Crystal; Symmetry; System; Theory; Result; measured
monoclinic O6 Pb1 Rb2 Tl2; C2/m, monoclinic; -; PBEsol, with the gap widened to HSE06's; "optical dielectric constant ε∞ with the gap opened to match HSE06 4.0; static relative permittivity εr with the bandgap opened to match HSE06 11.5"; -
tetragonal Bi3 Na4; I4/mmm, tetragonal; -; r2SCAN; "width of the transparency window above the lowest plasmon 0.00 eV; spectral bandwidth of optical hyperbolicity 0.24 eV; CIE 1976 a,b chroma 4; perceptual lightness L* 88; a* (CIE 1976 L*a*b*) -2; color coordinate b* 3"; -
cubic Li2 Pd1 Sn1; F-43m, cubic; -; r2SCAN+rVV10; a* minus b* in the CIE L*a*b* colour space -52; -
trigonal Cu1 Si1 Te2; P3m1, trigonal; -; r2SCAN; net magnetic moment μ 0.00 μB/atom; -
(001) tetragonal Mg2 Ti6 Zn1 surface; I4/mmm, tetragonal; -; r2SCAN+rVV10; E_vac − EF 3.91 eV; -
orthorhombic N3 Sc2 Ti2; Cmmm, orthorhombic; -; a learned potential, on a structure that the potential relaxed and DFT didn't; "volume of the MLFF-optimized structure without DFT optimization 11.79 Å³/atom; formation energy from a machine-learning potential on its own relaxed structure without DFT relaxation -1.739 eV/atom; energy relative to competing phases from a machine-learning potential, on a geometry optimized with the potential but not with DFT 47 meV atom⁻¹"; -
wurtzite CuCl; P63mc; -; r2SCAN; static relative permittivity 6.7; CuCl (cubic (-43m), F-43m): static permittivity = 8.3 (high-frequency operation)
YNbB4; Pmmm; -; r2SCAN; formation enthalpy -0.73 eV/atom; -
monoclinic La5 Mo2 O12; C2, monoclinic; -; r2SCAN+U; "calculated density 6.07 g/cc; energy relative to competing phases -3 meV atom⁻¹"; -
SrTa4O11; P6322; -; Boltzmann equation in r2SCAN; "Wigner coherence term as a fraction of the total lattice thermal conductivity at 300 K (r2SCAN, Boltzmann transport) 27.94 %; anisotropy factor κ_lat(max)/κ_lat(min) at T = 300 K from the BTE with the r2SCAN meta-GGA 1.87; lattice thermal conductivity along the least conductive direction at 300 K (r2SCAN) 1.80 W/mK; average frequency-normalised phonon linewidth at 300 K (Boltzmann transport, r2SCAN) 4.48 %; directionally averaged lattice thermal conductivity κL at 300 K from the r2SCAN phonon BTE 2.36 W/mK"; -
tetragonal Ag1 Cd1 Li1 Se4 Sn1; I-4, tetragonal; -; r2SCAN; "calculated density 5.02 g/cc; energy relative to competing phases 1 meV atom⁻¹; crystal binding energy relative to isolated atoms 3.03 eV/atom"; -
(311) cubic Al3 Zn1 surface; Pm-3m, cubic; -; r2SCAN; E_vac − EF 4.33 eV; -
beta-Sn; I41/amd, tetragonal; -; r2SCAN; formation enthalpy 0.13 eV/atom; Sn (grey tin, Fd-3m): formation enthalpy = -2.09 kJ/mol (298 K, relative to white tin)
cubic Os1 Re3 V4; Im-3m, cubic; -; r2SCAN; electron-phonon resistivity at 300 K 15.8 μΩ·cm; -
(0001) hexagonal La5 O13 Si3 surface; P63/m, hexagonal; -; r2SCAN; surface energy per unit area 0.75 J/m²; -
KNbTe2; R3m; -; r2SCAN+rVV10; "calculated density 5.77 g/cc; energy relative to competing phases 36 meV atom⁻¹; crystal binding energy relative to isolated atoms 3.97 eV/atom"; -
tetragonal Cs1 Cu2 O2 Tl1; P-4, tetragonal; -; r2SCAN+U; incompressibility 17 GPa; -
orthorhombic F2 Nb1 O2 Rb1; Ama2, orthorhombic; -; r2SCAN; net magnetic moment μ 0.00 μB/atom; -
tetragonal Ag2 In8 Rh7; I4/mmm, tetragonal; -; PBEsol; "modulus of rigidity (G) 48 GPa; E-modulus 130 GPa"; -
rhombohedral Ir1 Rh1 S3; R-3, rhombohedral; -; HSE06; computed energy band gap 1.64 eV; -
Pd5Te4; Pmm2; wavelength: 633, thickness: 10; r2SCAN, from the optical spectrum; Drude plasma energy ħω_p 3.18 eV; -
cobaltite (CoAsS); -; -; r2SCAN+rVV10; volume per atom 14.2 Å³/atom; volume = 14.51 Å³/atom (diffraction)
cubic Mg3 Sb1; Pm-3m, cubic; without spin polarization; r2SCAN; formation enthalpy -0.19 eV/atom; -
LiMg2InSb4; Pc; temperature: 600, bands: hse06, carriers: holes, doping: 19; AMSET without the carriers' screening of phonons (r2SCAN's bands fitted to HSE06's, with spin-orbit coupling); "Seebeck coefficient calculated with AMSET at 600 K and a hole concentration of 10¹⁹ cm⁻³ 354 uV/K; maximum p-type power factor at 600 K from AMSET 14.1 μW/(cm K²); doping-optimised p-type AMSET power factor along the most favourable axis at 600 K 17.4 μW/(cm K²); best-to-worst-axis S²σ ratio at 600 K from AMSET, at the hole concentration that maximises the best-axis S²σ 2.0; dimensionless figure of merit at 600 K, optimized over hole concentration, for an assumed phonon thermal conductivity 0.58"; -